Computed values

compound, space group, case, functional, remark, top zone-centre optical mode [1/cm], observed
Ba2CuO3, Immm, under biaxial strain of +0.75% in the (001) plane, PBEsol, without LO-TO splitting, 481, -
KAlSiO4, I-4, under biaxial strain of +1.2% in the (110) plane, r2SCAN, without LO-TO splitting, 1028, -
InGeS3, P-31m, -, r2SCAN+D3(BJ), without LO-TO splitting, 376, -
MoO2I2, C2/c, at 2 GPa, rVV10, without LO-TO splitting, 794, -
gallium nitride, P4_2/mnm, -, r2SCAN, without LO-TO splitting, 750, GaN (F-43m): highest zone-centre phonon 552 cm⁻¹
AlPd3, Pm-3m, -, vdW-DF-cx, without LO-TO splitting, 241, -
PNO2H6, C2/m, -, rVV10, without LO-TO splitting, 1978, -
CdZn4S3Te2, R3m, under an applied pressure of 2 GPa, HSE06, without LO-TO splitting, 343, -
C2I4S2, P2_1/c, -, PET-MAD-S 1.6+D3(BJ) (machine-learned potential), without LO-TO splitting, 777, -
cubic Laves phase NbCo2, -, uniaxial strain ∥ [111]: +3%, HSE12s, without LO-TO splitting, 423, -
MnPtNi4, Cmmm, uniaxial strain ∥ [100]: +1.5%, SevenNet-l3i5 (machine-learned potential), without LO-TO splitting, 241, -
AgCd2AlTe4, I-42m, +1.5% biaxial strain in the (001) plane, PBEsol, without LO-TO splitting, 295, -